Compound	Space group	Case	Theory	Result	experimental value
ordered Ge0.2Si0.8C	I-4, tetragonal	uniaxial strain ε = -3% along [110]	GFN1-xTB (tight binding)	electron band mass 0.42 mₑ	-
C15 CaPd2	Fd-3m	-	PET-MAD-S 1.6 (machine-learned potential)	VRH shear modulus G 34.29 GPa; Young's modulus (Voigt–Reuss–Hill average) 92.35 GPa; stiffness matrix element C11 130.5 GPa; stiffness matrix element C12 85.26 GPa; stiffness matrix element C44 45.32 GPa; Poisson's ratio (Voigt–Reuss–Hill average) 0.347	-
SnSi4C5	P3m1	-	GFN1-xTB (tight binding)	stiffness matrix element C13 80.29 GPa; stiffness matrix element C33 421.7 GPa; stiffness matrix element C44 92.60 GPa	-
ordered Cd0.4Zn0.6Se0.6Te0.4	R3m, rhombohedral	-	Stillinger-Weber (force field)	stiffness matrix element C44 23.25 GPa; Poisson's ratio (Voigt–Reuss–Hill average) 0.307; longitudinal wave velocity of the polycrystalline aggregate 4.100 km s⁻¹; polycrystalline transverse sound velocity 2.162 km s⁻¹; Debye temperature from elastic constants 240.4 K	-
InGa5P6 (indium gallium phosphide)	Cm, monoclinic	+1.5% biaxial strain parallel to (001)	PBE	maximum first-shell bond length around phosphorus 2.558 angstrom; relative change in the (001) interplanar spacing -1.206 %	-
orthorhombic BaH2	-	-	PBEsol	VRH shear modulus G 16.77 GPa; Young's modulus (Voigt–Reuss–Hill average) 42.82 GPa; Poisson's ratio (Voigt–Reuss–Hill average) 0.277; longitudinal wave velocity of the polycrystalline aggregate 3.511 km s⁻¹; polycrystalline transverse sound velocity 1.950 km s⁻¹	-
SnSe2	-	sheet, +2% biaxial strain in its plane	RPBE	conduction band minimum below the vacuum level 4.98 eV	-
ordered CdSe0.2Te0.8	R3m, rhombohedral	-	PBEsol	harmonic average of the effective mass of holes over crystal directions 0.122 mₑ	-
In2O (indium oxide)	Pn-3m, cubic	-	vdW-DF-C09	calculated electronic band gap 0.00 eV	-
zinc-blende InP	-	-1.2% biaxial strain parallel to (001)	GW (G0W0@LDA)	calculated minimum direct energy gap 1.260 eV	unstrained InP (sphalerite, F-43m): band gap 1.35 eV (at Γ)
ordered ZrGe0.5Si0.5O4	P3, trigonal	uniaxial strain ε = +0.75% along [11-20]	CHGNet 0.3.0+D3(BJ) (machine-learned potential)	strain energy 0.113 meV per atom; tension-positive uniaxial stress 0.229 GPa	-
ordered Hf0.5Zr0.5O2	R-3m, rhombohedral	-	WC	calculated minimum direct energy gap 3.600 eV	-
Hf3ZrC3O	Pmmm, orthorhombic	-	PBE	formation energy per atom -1.44 eV per atom	-
TlGaSeTe	C2, monoclinic	-	PBE0@PBE	calculated minimum direct energy gap 1.613 eV	-
ordered CdS0.5Se0.5	P3m1, trigonal	-	PBEsol	electron band mass 0.08 mₑ	-
GeTiO4	P63mc, hexagonal	-	r²SCAN	formation energy per atom -2.46 eV per atom	-
MoVS4 (molybdenum vanadium sulfide)	P-6m2, hexagonal	+1% biaxial strain parallel to (0001)	r²SCAN	magnetic moment 0.16 μ_B/atom	-
ordered InP0.5As0.5	P-4m2, tetragonal	-	r2SCAN+D3(BJ)	cell volume per atom 26.7 A^3/atom	-
alpha-NiS	P63/mmc, hexagonal	-	r2SCAN+rVV10	formation energy per atom -0.44 eV per atom	formation enthalpy -92.8 kJ/mol (NiAs type, 298 K)
RuNiGa2	P4/mmm	-	revPBE	lowest zone-center optical phonon frequency (negative if imaginary) 116.0 1/cm	-
ordered Ga0.5Al1.5O3	R3, rhombohedral	+2.4% biaxial (0001) strain at constant perpendicular cell length	HSE06@PBE	calculated electronic band gap 5.64 eV	Ga0.5Al1.5O3 (alloy, R-3c): band gap 7.88 eV (film, XPS energy-loss onset)
HfSnSe4 (hafnium tin selenide)	I-4, tetragonal	-	PBE	density 4.899 g/cm^3; mean NN distance 2.544 angstrom; unit-cell parameter a 6.221 angstrom; c-axis length 10.74 angstrom; avg. NN distance at the Se site (2 neighbors) 2.558 angstrom	-
CoPt2PdSi4	Pm	+2% biaxial strain in the (100) plane, other dimensions held	PBE	DOS within ~0.2 eV of EF 0.328 states/eV per atom; strain energy 13.08 meV per atom; average in-plane stress (tensile positive) 6.997 GPa	-
NbTiAl10 intermetallic	P312, trigonal	-	PET-OMat-S (machine-learned potential)	cell volume per atom 16.3 A^3/atom	-